Simulation summary

PET-MAD-S 1.6 (machine-learned potential) run on hcp Mg finished: volume = 22.8 Å³/atom; vs experiment: volume = 23.79 Å³/atom (diffraction)